Computed values

Q: What does hybrid DFT (HSE06) give for InAlWO6 [P-31c] (+1% biaxial strain in the (0001) plane)?
A: The calculated min. direct gap is 4.231 eV.

Q: What does B1WC give for BeHF [I212121]?
A: The ΔH_mix relative to BeH2 (I-42d) and BeF2 (I-42d) is 62.27 meV/atom.

Task: estimate the hybrid DFT (HSE06) result for germanium-III (+3% biaxial strain in the (001) plane, other dimensions held).
Answer: calculated min. direct gap 0.585 eV, strain energy per atom 20.63 meV/atom and average in-plane stress (σxx + σyy)/2 (tensile > 0) 4.938 GPa

Task: estimate the hybrid DFT (HSE06) result for magnesium dicarbide [C2/m].
Answer: mass per unit volume 2.211 g/cm3, mean nearest-neighbour distance 1.566 angstrom, unit-cell edge length a 6.586 angstrom, b-axis length 3.436 angstrom, lattice constant c 6.659 angstrom and lattice angle β of the conventional cell 105.6 degrees
When MgC2 (tetragonal, ThC2 type) is measured, the density is 2.07 g/cm³ (X-ray).

Task: estimate the DFT (PBEsol) result for Zr2CdZn6 [P6/mmm].
Answer: ΔEf -0.20 eV/atom

Q: What does rev-vdW-DF2 give for Li2TiN2 [P-3m1]?
A: The average volume per atom is 8.9 Å³/atom.

Task: estimate the mBEEF result for cesium sodium iron chloride double perovskite [Fm-3m] (+1.5% shear strain between [001] and [110]).
Answer: max. atomic spin moment ms 4.044 μ_B, strain energy per atom 0.236 meV/atom and τ_shear 0.200 GPa
In experiments on unstrained Cs2NaFeCl6 (Fm-3m), the ordered moment is 3.4 μB (for Fe, 1.5 K, neutron powder diffraction).

Task: estimate the PET-MAD-S 1.6 (machine-learned potential) result for Y2ScInN4 [Cmmm].
Answer: lowest ω_opt(Γ) (< 0 if imaginary) 90.17 cm⁻¹

Q: What does HISS give for Ti3Pt2CoAl3 [P-62m]?
A: The density of states N(E) averaged over approximately EF ± 0.2 eV is 0.181 states/eV per atom, the shear modulus (VRH average) is 96.93 GPa, the E_Hill is 247.7 GPa, the C11 is 320.3 GPa, the C12 is 132.6 GPa and the C13 is 127.1 GPa.

Task: estimate the B1WC result for CuAgIn2S4 [I-4] (remark: doubtful: it includes the strain energy of another functional's geometry).
Answer: ΔH_mix relative to CuInS2 (I-42d) and AgInS2 (I-42d) 5.476 meV/atom

Task: estimate the GFN1-xTB (tight binding) result for TiWSSe3 [P3m1] (remark: doubtful: it relaxed to a cell whose proportions differ from the given one's by over 8%).
Answer: compression modulus 54 GPa

Task: estimate the DFT (r2SCAN) result for Rb4PbP2 [R-3m] (remark: without LO-TO splitting).
Answer: ω_max(Γ) 215 cm⁻¹

Task: estimate the DFT (r2SCAN) result for In2Al4P3Sb3 [P3m1] (-1% biaxial strain in the (11-20) plane).
Answer: (11-20) out-of-plane strain 0.717 %

Task: estimate the DFT (r2SCAN) result for RuCuGa2 [P4/mmm].
Answer: average volume per atom 13.3 Å³/atom

Q: What does DFT (PBEsol) give for MgHg3S4 [P-43m]?
A: The electron band mass is 0.05 m_0.

Task: estimate the DFT (r2SCAN) result for TiAl2 [Cmmm] (+6.75% shear strain between [100] and [001]).
Answer: lowest ω_opt(Γ) (< 0 if imaginary) 222.6 cm⁻¹